[PBEsol] ordered In0.5Ga0.5Sb (11-20) in P3m1, slab thickness = 6.8 Å: E_vac − E_CBM = 4.3 eV
[r²SCAN+D3(BJ)] B2Mo3 in P4/mbm: density of electronic states g(E) within roughly 0.4 eV on either side of the Fermi level = 0.479 states/eV per atom
[PBE+D3] InAlN2 in P3m1, (11-20) surface, 8.3 Å film: ionization potential = 5.3 eV
[rVV10] rock-salt LaTe in Fm-3m, (110) surface, 11.3 Å film: calculated bandgap = 0.0 eV; vs measured: bulk LaTe (NaCl type, Fm-3m): band gap = 0 eV (a metal, no gap)
[LDA] Co2Si2Zr in I4/mmm, neutral cobalt vacancy defect, 25-atom host supercell: density of electronic states g(E) within roughly 0.4 eV on either side of the Fermi level = 0.584 states/eV per atom
[PBE+U] cuprite red copper oxide (111), slab thickness = 9.7 Å: ionization potential = 5.0 eV; vs measured: ionisation energy = 5.54 eV (cuprite, simple cubic, (111) face, 300 K, photoemission with 6 eV laser light)
[PBE] Al3As5Ga3Sb in P3m1, zinc replacing aluminum (site 2 of 3), 1-in-12 replacement (remark: doubtful): substitution energy E_sub = 0.8 eV
[PET-OMAD-S (machine-learned potential)] ordered Hf1.5Ti0.5CN in R3m: Voigt–Reuss–Hill shear modulus = 171.9 GPa, Young's modulus (Voigt–Reuss–Hill average) = 417.4 GPa, elastic stiffness coefficient c11 = 463.5 GPa, elastic stiffness coefficient c12 = 121.5 GPa, elastic stiffness coefficient c13 = 146.5 GPa, elastic stiffness coefficient c33 = 435.1 GPa